First-principles data

Compound & Space group & Case & Method & Remark & Result & measured \\
\hline
SiF4 & C2/c & - & LDA & doubtful & harmonic average of the effective mass of holes over crystal directions 5.138 m₀ & - \\
hexagonal Ge$_{2}$Bi$_{2}$Te$_{5}$ & #164 & - & PBEsol & - & harmonic average of the effective mass of holes over crystal directions 0.137 m₀ & - \\
SiSn & I-4 & -0.8% biaxial strain in the (001) plane & r2SCAN & - & harmonic average of the effective mass of holes over crystal directions 0.127 m₀; ΔE vs. the undeformed cell 1.256 meV/atom; average in-plane stress (σ$_{xx}$ + σ$_{yy}$)/2 (tensile > 0) -0.938 GPa & - \\
indium borate (InBO$_{3}$) & #167 & fixed FeBO$_{3}$ cell & r2SCAN & - & harmonic average of the effective mass of holes over crystal directions 1.311 m₀ & - \\
Rb2LaLuTe4 & P2/m & - & r2SCAN & - & harmonic average of the effective mass of holes over crystal directions 0.426 m₀; Voigt–Reuss–Hill shear modulus 16.93 GPa; Hill-averaged Young's modulus 42.36 GPa; Poisson's ratio (Voigt–Reuss–Hill average) 0.251; polycrystalline longitudinal elastic wave velocity v$_{l}$ 3.097 km/s & - \\
In$_{4}$Ga$_{2}$Se$_{5}$S & #156 & at 6 GPa & LDA & - & harmonic average of the effective mass of holes over crystal directions 0.207 m₀ & - \\
Sn2H7N3O2 & P-1 & - & optB86b-vdW & doubtful & harmonic average of the effective mass of holes over crystal directions 1.596 m₀ & - \\
ordered Cs$_{0.5}$Rb$_{0.5}$Cu$_{2}$Cl$_{2}$I & #6 & - & LDA & doubtful & harmonic average of the effective mass of holes over crystal directions 2.394 m₀ & - \\
BaBiPO$_{6}$ & #149 & - & r2SCAN & doubtful & harmonic average of the effective mass of holes over crystal directions 4.921 m₀ & - \\
ilmenite zinc metastannate & - & -2% strain applied along the [0001] axis & TASK & doubtful & harmonic average of the effective mass of holes over crystal directions 3.252 m₀ & - \\
alpha-B & R-3m & +2.4% biaxial strain in the (11-20) plane & PBEsol & - & harmonic average of the effective mass of holes over crystal directions 0.289 m₀; ΔE vs. the undeformed cell 12.07 meV/atom; average in-plane stress (σ$_{xx}$ + σ$_{yy}$)/2 (tensile > 0) 12.55 GPa & unstrained B (β-rhombohedral, R-3m): hole mass = 1.8 m_e \\
zirconium disulfide (ZrS$_{2}$) & #186 & ε$_{biax}$ = +0.5% in the (0001) plane & SCAN+rVV10 & - & harmonic average of the effective mass of holes over crystal directions 0.856 m₀; ΔE vs. the undeformed cell 0.524 meV/atom; average in-plane stress (σ$_{xx}$ + σ$_{yy}$)/2 (tensile > 0) 0.797 GPa & - \\
vacancy-ordered double perovskite Rb2SeBr6 & Fm-3m & -2.4% uniaxial strain along [111] & LAK & - & harmonic average of the effective mass of holes over crystal directions 1.797 m₀ & - \\
Cd7Se5Te2 & R3m & - & r2SCAN & - & harmonic average of the effective mass of holes over crystal directions 0.320 m₀ & - \\
C$_{10}$H$_{14}$MgN$_{4}$O$_{8}$ & #2 & at 3 GPa & r2SCAN+rVV10 & doubtful & harmonic average of the effective mass of holes over crystal directions 3.302 m₀ & - \\
KVCl6 & F-43m & +1% uniaxial strain along [111] & HSE06 & doubtful & harmonic average of the effective mass of holes over crystal directions 1.881 m₀ & - \\
YScCu$_{2}$O$_{2}$Se$_{2}$ & #99 & - & WC & - & harmonic average of the effective mass of holes over crystal directions 0.518 m₀ & - \\
ordered CsPbI$_{0.75}$Cl$_{2.25}$ & #6 & (100) plane strained biaxially by +3%, remaining dimensions unchanged & HSE06 & doubtful & harmonic average of the effective mass of holes over crystal directions 1.874 m₀ & - \\
C$_{20}$H$_{46}$N$_{2}$O$_{2}$Zn$_{2}$ & #2 & - & rVV10 & doubtful: the cell isn't fully relaxed & harmonic average of the effective mass of holes over crystal directions 2.659 m₀ & - \\
B$_{4}$BiAsSb$_{2}$ & #38 & - & PBEsol & - & harmonic average of the effective mass of holes over crystal directions 0.195 m₀ & - \\
ScHOSe & P21/m & on the lattice of LuHOSe & EV93 & - & harmonic average of the effective mass of holes over crystal directions 0.786 m₀ & - \\
MgIn$_{2}$SiN$_{4}$ & #121 & ε$_{biax}$ = +1.6% in the (001) plane & MS0 & - & harmonic average of the effective mass of holes over crystal directions 0.900 m₀ & - \\
ordered Hg$_{0.6}$Zn$_{0.4}$Te & #8 & - & EV93 & - & harmonic average of the effective mass of holes over crystal directions 0.085 m₀ & - \\
C₁₂H₈AgN₅Se₃ & C2 & - & vdW-DF & - & harmonic average of the effective mass of holes over crystal directions 0.538 m₀ & - \\
ordered AlP$_{0.2}$As$_{0.8}$ & #44 & - & optB88-vdW & - & harmonic average of the effective mass of holes over crystal directions 0.367 m₀ & - \\
hexagonal mercuric oxide & - & +2% [11-20] uniaxial strain, lateral dimensions fixed & rev-vdW-DF2 & doubtful & harmonic average of the effective mass of holes over crystal directions 1.688 m₀ & - \\
C12H12N2Te2 & P-1 & +1.5% uniaxial strain along [001] & r2SCAN+rVV10 & - & harmonic average of the effective mass of holes over crystal directions 1.323 m₀; ΔE vs. the undeformed cell 0.058 meV/atom; longitudinal stress in uniaxial tension (+) or compression (−) 0.140 GPa & - \\
orthorhombic germanium monosulfide & #62 & +5.4% [100]/[010] shear strain & LDA & - & harmonic average of the effective mass of holes over crystal directions 1.066 m₀ & unstrained GeS (orthorhombic layered, Pnma): hole mass = 2.44 m_e (along c, 77 K, ARPES) \\
C$_{10}$H$_{24}$Cu$_{2}$N$_{4}$O$_{8}$ & #2 & at 0.5 GPa & rVV10 & not the ground state; doubtful: two programs disagree under rVV10 & harmonic average of the effective mass of holes over crystal directions 3.241 m₀ & - \\
Mg$_{3}$Cd$_{2}$HgSe$_{6}$ & #156 & - & GLLB-SC & - & harmonic average of the effective mass of holes over crystal directions 0.396 m₀ & - \\
C$_{12}$H$_{6}$N$_{2}$O$_{2}$S$_{2}$ & #14 & at 2 GPa & r2SCAN+D3(BJ) & doubtful & harmonic average of the effective mass of holes over crystal directions 5.512 m₀ & - \\
IrSbTe & P213 & +2% biaxial strain in the (111) plane & TM & - & harmonic average of the effective mass of holes over crystal directions 0.276 m₀ & - \\